Calculated properties

| formula | space group | system | method | remark | result | measured |
|---|---|---|---|---|---|---|
| WNb₂CN₂ | Ima2 | - | SevenNet-l3i5 (machine-learned potential) | - | highest Γ-point phonon frequency of the simulation cell 629.6 cm⁻¹; energy relative to the Amm2 ordering -2.688 meV atom⁻¹ | - |
| Ga2Al2SbAs3 | Amm2 | - | PET-MAD-S 1.6+D3(BJ) (machine-learned potential) | - | lowest zone-centre optic mode frequency (negative when imaginary) 56.99 cm⁻¹ | - |
| Al₂Ga₃NAs₄ | R3m | - | PBE | - | formation energy -0.23 eV/atom | - |
| Ag₂O₃ | Fdd2 | uniaxial strain ε = +2.4% along [001] | PET-OMat-S+D3(BJ) (machine-learned potential) | - | V/N 12.7 Å3/atom | unstrained Ag2O3 (Fdd2): volume = 12.36 Å³/atom (diffraction) |
| Co₂Cu₂AsSb | P4mm | uniaxial strain ε = -0.75% along [110] | PBEsol | - | total magnetic moment per atom 0.00 μB per atom | - |
| ZrTiN2O | Cm | +1.6% uniaxial strain along [100] | MACE-MPA-0 (machine-learned potential) | - | strain energy per atom 0.920 meV atom⁻¹; σ (uniaxial, tension positive) 1.629 GPa | - |
| Lu2CoRu5B4 | Cmmm | +2% biaxial strain in the (010) plane | PBEsol | - | density of states within about 0.4 eV of the Fermi energy 0.677 states/eV per atom; strain energy per atom 11.63 meV atom⁻¹; mean in-plane stress σ∥ (positive = tensile) 7.352 GPa | - |
| Co₅RuZrGe₆ | Cmm2 | - | PBEsol | - | longest Zr bond length in the first coordination shell 3.225 angstrom | - |
| zinc-blende ZnTe | - | under biaxial strain of +3.6% in the (001) plane | PBEsol+D3 | - | hole effective mass mh* harmonically averaged over directions 0.133 mₑ | unstrained ZnTe (F-43m): hole mass = 0.65 m_e (298 K) |
| NaCl-type SrTe | - | - | PET-MAD-S 1.6+D3(BJ) (machine-learned potential) | - | GH 23.05 GPa; modulus of elasticity (Hill average) 57.14 GPa; elastic tensor component C11 87.72 GPa; elastic tensor component C12 10.99 GPa; elastic tensor component C44 16.17 GPa; isotropic Poisson ratio (VRH) 0.240 | - |
| Nb₂Ta₂AsP₃ | C2 | - | PBEsol | - | formation energy -0.96 eV/atom | - |
| ordered Zr₀.₅Hf₀.₅O₂ | P-4m2 | - | LAK | doubtful: it includes the strain energy of another functional's geometry | formation energy -3.84 eV/atom | - |
| NiO | Fm-3m | - | SCAN | doubtful | V/N 8.7 Å3/atom | volume = 9.12 Å³/atom (diffraction) |
| CoNa₅SO₂ | P4/mmm | -1.5% biaxial strain in (001), no Poisson relaxation | vdW-DF-cx | - | max. atomic spin moment ms 1.698 Bohr magnetons | - |
| NaK₅Te₃ | P-62m | - | PBE | doubtful | hole effective mass mh* harmonically averaged over directions 1.308 mₑ | - |
| ZrNCl | - | nanosheet, +1.5% in-plane uniaxial strain perpendicular to the shortest lattice vector | PBEsol | - | lowest zone-centre optic mode frequency (negative when imaginary) 121.2 cm⁻¹ | - |
| Ba2TiSnO6 | Fm-3m | - | PBE | doubtful | hole effective mass mh* harmonically averaged over directions 1.113 mₑ | - |
| Ga₃InAl₂As₆ | P31m | under biaxial strain of -0.8% in the (0001) plane | MACE-MPA-0 (machine-learned potential) | - | lowest zone-centre optic mode frequency (negative when imaginary) 59.59 cm⁻¹ | - |
| Fe3CoAu2 | P3m1 | - | PBE | - | total magnetic moment per atom 1.62 μB per atom | - |
| hexagonal NiSe | P63/mmc | at 2.5 GPa | LDA | - | V/N 14.1 Å3/atom | NiSe (P63/mmc) at ambient pressure: volume = 15.51 Å³/atom (diffraction) |
| Ga₃As₂N | - | nanosheet, constrained to the Ga₃P₂N lattice | PBEsol | - | calculated band gap 0.91 eV | - |
| C3Si5 | P3m1 | - | r²SCAN+rVV10 | - | density of states within about 0.2 eV of the Fermi energy 0.228 states/eV per atom | - |
| NaFeP2S7 | C2 | - | PBE | - | V/N 24.2 Å3/atom | - |
| Sn₂CSi | P-4m2 | - | PET-MAD-S 1.6 (machine-learned potential) | without LO-TO splitting | ω_max(Γ) 526 cm⁻¹ | - |